crystal & symmetry & system & functional & cell volume per atom [A^3/atom] & expt. \\
\hline
AsO$_6$PbSb & P312 & biaxially strained by -1.2% in the (0001) plane & PET-OMAD-S (machine-learned potential) & 14 & - \\
Ge$_3$La$_3$Ni$_2$ & Cmcm & - & GGA-PBE & 22 & - \\
HfO$_9$Sr$_3$Zr$_2$ & P4/mmm & -1% uniaxial deformation along [001] & GGA-PBEsol & 14 & - \\
W2MoCrC4 & Pmm2 & Pmm2 order with 67% unlike pairs & r²SCAN & 10 & - \\
CoMoRuTi & Pmmm & - & GGA-PBEsol & 13 & - \\
LiGaO2 & P41212 & - & GGA-PBEsol & 11 & LiGaO2 (Pna21): volume = 10.75 Å³/atom (diffraction) \\
Mn$_2$Sb$_2$Sc & P$\bar{3}$m1 & biaxially strained by +2.4% in the (0001) plane & GGA-PBEsol & 22 & - \\
Pb2NbWO6 & P4/mmm & at 8 GPa & PET-OMat-S (machine-learned potential) & 13 & - \\